Calculated properties

formula	space group	measured	functional	result
hexagonal CdCaNH	P63mc, No. 186	-	r2SCAN	density 4.642 g/cm³; mean distance to the nearest neighbour 2.095 Å; lattice constant a 3.562 Å; lattice constant c 10.90 Å; mean distance from the N site to its 3 nearest neighbours 2.339 Å
orthorhombic Tl2K2SeS3	Fmm2, No. 42	-	r2SCAN	density 5.042 g/cm³; mean distance to the nearest neighbour 2.793 Å; lattice constant a 6.975 Å; lattice constant b 11.23 Å; lattice constant c 11.14 Å; mean distance from Se to its 2 nearest neighbours 2.680 Å
monoclinic Ni2RhY	C2/m, No. 12	-	r2SCAN	density 8.626 g/cm³; mean distance to the nearest neighbour 2.748 Å; mean distance from Y to its 12 nearest neighbours 2.761 Å
Zn2CdO3	Cmc21	-	r2SCAN	density 6.152 g/cm³; mean distance to the nearest neighbour 2.005 Å; lattice constant a 10.12 Å; lattice constant b 5.832 Å; lattice constant c 5.327 Å; mean distance from Zn to its 4 nearest neighbours 1.971 Å
rhombohedral Nb3W4	R3m, No. 160	-	r2SCAN	density 14.45 g/cm³; mean distance to the nearest neighbour 2.757 Å; lattice constant a 4.543 Å; lattice constant c 19.56 Å; mean distance from the Nb site to its 8 nearest neighbours 2.794 Å
hexagonal In2TeSeH2	P-6m2, No. 187	-	r2SCAN	density 6.649 g/cm³; mean distance to the nearest neighbour 2.442 Å; lattice constant a 3.656 Å; lattice constant c 9.456 Å; mean distance from the In site to its 3 nearest neighbours 2.134 Å
tetragonal AuHfSc2	P4/mmm, No. 123	-	PBEsol	density 9.427 g/cm³; mean distance to the nearest neighbour 2.960 Å; lattice constant a 3.220 Å; lattice constant c 7.907 Å; mean distance from the Au site to its 12 nearest neighbours 3.008 Å
hexagonal AuLuO2	P63/mmc, No. 194	-	HSE06	density 10.62 g/cm³; lattice constant a 3.473 Å; mean distance from the Lu site to its 6 nearest neighbours 2.241 Å
hexagonal Ga2Mg3Ca3	P-62m, No. 189	-	r2SCAN	density 2.577 g/cm³; mean distance to the nearest neighbour 3.069 Å; lattice constant a 7.822 Å; lattice constant c 4.045 Å; mean distance from the Ga site to its 9 nearest neighbours 3.088 Å
tetragonal Ga4V2Sc	I4/mmm, No. 139	a = 6.432, c = 5.216 Å (experimental value quoted from Grin et al.)	r2SCAN	density 6.601 g/cm³; mean distance to the nearest neighbour 2.596 Å; lattice constant a 6.448 Å; lattice constant c 5.152 Å; mean distance from the Sc site to its 4 nearest neighbours 2.743 Å
triclinic LuRb3BrCl5	P1, No. 1	-	r2SCAN	density 3.254 g/cm³; mean distance to the nearest neighbour 2.802 Å; lattice constant a 7.482 Å; lattice constant b 7.681 Å; lattice constant c 8.059 Å; mean distance from Cl to its nearest neighbour 2.583 Å
orthorhombic Sc2BaS2Se2	Cccm, No. 66	-	r2SCAN	density 3.503 g/cm³; mean distance to the nearest neighbour 2.610 Å; lattice constant a 6.808 Å; lattice constant b 11.27 Å; lattice constant c 11.11 Å; mean distance from the Sc site to its 4 nearest neighbours 2.520 Å
tetragonal Ga2AgCaGe	I4mm, No. 107	-	r2SCAN	density 5.902 g/cm³; mean distance to the nearest neighbour 2.714 Å; lattice constant a 4.200 Å; lattice constant c 11.49 Å; mean distance from the Ag site to its 5 nearest neighbours 2.613 Å
tetragonal PdLi2H4	I4/mmm, No. 139	-	HSE06	density 3.155 g/cm³; mean distance to the nearest neighbour 1.798 Å; lattice constant a 4.828 Å; lattice constant c 5.616 Å; mean distance from the Li site to its 8 nearest neighbours 2.211 Å
tetragonal CuScOSe	P4/nmm, No. 129	-	r2SCAN	density 5.704 g/cm³; mean distance to the nearest neighbour 2.302 Å; lattice constant a 3.687 Å; lattice constant c 8.714 Å; mean distance from the Se site to its 4 nearest neighbours 2.503 Å
hexagonal Nb2Si	P63/mmc, No. 194	-	r2SCAN	density 7.297 g/cm³; mean distance to the nearest neighbour 2.656 Å; lattice constant a 4.572 Å; lattice constant c 5.377 Å; mean distance from the Nb site to its first shell of neighbours 2.880 Å
tetragonal AlMnCo2	P4/mmm, No. 123	-	r2SCAN	density 7.304 g/cm³; mean distance to the nearest neighbour 2.453 Å; lattice constant a 3.991 Å; lattice constant c 2.852 Å; mean distance from the Mn site to its 8 nearest neighbours 2.453 Å
rhombohedral Mo3VTi4C4	R3m, No. 160	-	r2SCAN	density 6.407 g/cm³; mean distance to the nearest neighbour 2.073 Å; lattice constant a 5.909 Å; lattice constant c 14.87 Å; mean distance from the V site to its 3 nearest neighbours 2.018 Å
hexagonal close-packed Al	-	Al (Fm-3m): density 2.7 g/cm³ (cast)	PBEsol	density 2.752 g/cm³; mean distance to the nearest neighbour 2.841 Å; lattice constant a 2.849 Å; lattice constant c 4.633 Å; mean distance from Al to its 12 nearest neighbours 2.845 Å
tetragonal Rh2Pd	I4/mmm, No. 139	-	r2SCAN	density 12.23 g/cm³; mean distance to the nearest neighbour 2.661 Å; lattice constant a 2.712 Å; lattice constant c 11.53 Å; mean distance from the Pd site to its 12 nearest neighbours 2.741 Å
cubic AlRhZrSr	F-43m, No. 216	-	r2SCAN	density 6.497 g/cm³; mean distance to the nearest neighbour 2.948 Å; lattice constant a 6.809 Å; mean distance from the Sr site to its 8 nearest neighbours 2.948 Å
trigonal Sn2PtAuPd	P3m1, No. 156	-	r2SCAN	density 12.46 g/cm³; mean distance to the nearest neighbour 2.713 Å; lattice constant a 4.455 Å; lattice constant c 5.705 Å; mean distance from the Pt site to its 11 nearest neighbours 2.891 Å
LiNO3	R32	LiNO3 (R-3c): density 2.38 g/cm³ (298 K)	PBEsol	density 2.278 g/cm³; mean distance to the nearest neighbour 1.441 Å; lattice constant a 4.665 Å; lattice constant c 8.000 Å; mean distance from the Li site to its 6 nearest neighbours 2.179 Å
orthorhombic In3PAsBi	Imm2, No. 44	-	r2SCAN	density 5.971 g/cm³; mean distance to the nearest neighbour 2.671 Å; lattice constant a 4.418 Å; lattice constant b 4.419 Å; lattice constant c 18.78 Å; mean distance from the Bi site to its 4 nearest neighbours 2.854 Å